DFT results

alpha-NiMoO4, substitutional Ir on the Mo site (site 2 of 2), 1 in 4 by r²SCAN => maximum site-projected spin moment 1.706 μB
TiCoNiCu (P4mm), (110) surface, 4.2 Å film by r²SCAN (remark: doubtful) => maximum site-projected spin moment 1.366 μB
YNiO3 (Pnma), (100) surface, 5.5 Å film by r2SCAN+rVV10 => maximum site-projected spin moment 0.825 μB
BaMnP2Se8 (P-3), (10-10) surface, 15.8 Å film by r2SCAN+rVV10 => maximum site-projected spin moment 3.500 μB
pyrite-type SiN2, substitutional Ru on the Si site, 6.25% Ru by r²SCAN (remark: doubtful) => maximum site-projected spin moment 1.205 μB
VBiO3 (vanadium bismuth oxide) (Pnma, #62), (100) facet, 11.2 Å film by MS-B86bl => maximum site-projected spin moment 1.940 μB
BaSr2Fe2O6 (I4/mmm), (101) surface, 3.8 Å film by GGA-PBEsol (remark: not the ground state) => maximum site-projected spin moment 3.553 μB
gamma-MnO2 (C2/m) by GGA-PBEsol (remark: not the ground state) => maximum site-projected spin moment 2.538 μB [experiment: MnO2 (P42/mnm): ordered moment 2.34 μB (for Mn)]